Computed values

formula, space group, experimental value, theory, remark, V/N [A^3/atom]
In1 K1 O6 Te2, "Pnma, #62", "volume 16.01 Å³/atom (298 K, diffraction)", vdW-DF3-opt2, -, 16
Heusler Ru2TiSn, "Fm-3m, #225", -, MS2, -, 15
Fe1 Pb4 S14 Sb6, "P21/c, #14", volume 23.81 Å³/atom (diffraction), revPBE+D3, D3 may have made this false, 23
V2C, Pbcn, volume 10.99 Å³/atom (diffraction), r2SCANh, -, 11
Ba5 In4 S7 Te4, "Imm2, #44", "volume 31.43 Å³/atom (293 K, diffraction)", HSE06, -, 32
thiospinel CuV2S4, -, -, PBE+U, -, 18
hexagonal MnAs, -, MnAs (Pnma): volume 16.73 Å³/atom (diffraction), OFR2, -, 16
Ni2TiSn, Fm-3m, volume 14.11 Å³/atom (diffraction), PBE+D3, -, 14
Ni1 Sb1 Ti1, "F-43m, #216", volume 16.92 Å³/atom (diffraction), PBEsol, -, 17
ilmenite NaBiO3, R-3, volume 14.30 Å³/atom (diffraction), HSEsol, -, 14
zinc-blende CuCl, "F-43m, #216", volume 19.90 Å³/atom (diffraction), r2SCAN+D4, -, 19
Ga3 Nb5, "I4/mcm, #140", volume 16.78 Å³/atom (diffraction), r2SCAN+rVV10, -, 17
In4 Se3, "Pnnm, #58", -, LDA, -, 26
K2 S1, "Fm-3m, #225", volume 33.65 Å³/atom (diffraction), revPBE+D3, -, 33
tetragonal BiOBr, "P4/nmm, #129", volume 20.64 Å³/atom (diffraction), LDA, -, 20
K4Nb2S11, Pca21, "volume 25.87 Å³/atom (293 K, diffraction)", B3LYP, -, 29
Ba2InSbSe5, Cmc21, "volume 29.56 Å³/atom (153 K, diffraction)", r2SCAN0, -, 30
FePS3, C2/m, volume 19.73 Å³/atom (diffraction), r2SCAN+rVV10, -, 19
C15 ZrCr2, Fd-3m, volume 15.65 Å³/atom (diffraction), rVV10, -, 15
Ir1 S2, "Pnma, #62", volume 16.54 Å³/atom (diffraction), optB88-vdW, -, 17
D024 TiPd3, P63/mmc, TiPd3 (Pm-3m): volume 13.94 Å³/atom (diffraction), PBEsol, -, 14
CdCl2-type NiI2, R-3m, -, OFR2, -, 29
Al2 Cu1 O4, "Fd-3m, #227", volume 9.33 Å³/atom (diffraction), r2SCAN0, -, 9
Nb2AlC MAX phase, P63/mmc, -, RPBE, -, 15
NaSmP2S6, P21/c, volume 21.80 Å³/atom (diffraction), PBEsol, -, 22
monoclinic EuPO4, -, volume 11.73 Å³/atom (diffraction), optB86b-vdW, -, 12
CdO, Fm-3m, volume 12.95 Å³/atom (diffraction), SCAN, -, 13
full-Heusler Fe2VSn, -, volume 13.23 Å³/atom (diffraction), r2SCAN+D4, -, 14
Cs1 Gd1 Te3 Zn1, "Cmcm, #63", "volume 35.98 Å³/atom (153 K, diffraction)", rev-vdW-DF2, -, 36
ZrCl4, P2/c, volume 27.82 Å³/atom (diffraction), rev-vdW-DF2, -, 27
Ag5 Cs1 Te3, "P42/mnm, #136", volume 27.51 Å³/atom (diffraction), B3LYP, -, 32
B1 BaSe, -, volume 35.94 Å³/atom (diffraction), rev-vdW-DF2, -, 36